DFT results

| compound | symmetry | case | experiment | method | calculated minimum direct band gap [eV] |
|---|---|---|---|---|---|
| ZnHgSSe | R3m | (11-20) surface, 4.1 Å film | - | PBE0@PBE | 3.387 |
| SrFCl(11-20) slab | No. 194 | t_film = 8.2 Å | - | DFT (PBEsol) | 5.291 |
| MgZnO2(110) slab | No. 123 | t_film = 8.5 Å | MgZnO2 (alloy, P63mc): band gap = 4.5 eV (film) | DFT (PBE) | 2.706 |
| HP3-SiS2(110) slab | - | t_film = 13.6 Å | - | DFT-LDA | 2.419 |
| BiSbSeTe2 | No. 10 | two-dimensional crystal, number of layers: 2 | - | HSE06 hybrid DFT | 0.755 |
| HfSSe | P3m1 | sheet, 2 layers | - | PBE+D3(BJ) | 1.560 |
| CsO3Cl(100) slab | No. 31 | t_film = 9.8 Å | - | HSE06@PBE | 6.710 |
| SiGe | P3m1 | - | - | DFT (PBE) | 0.690 |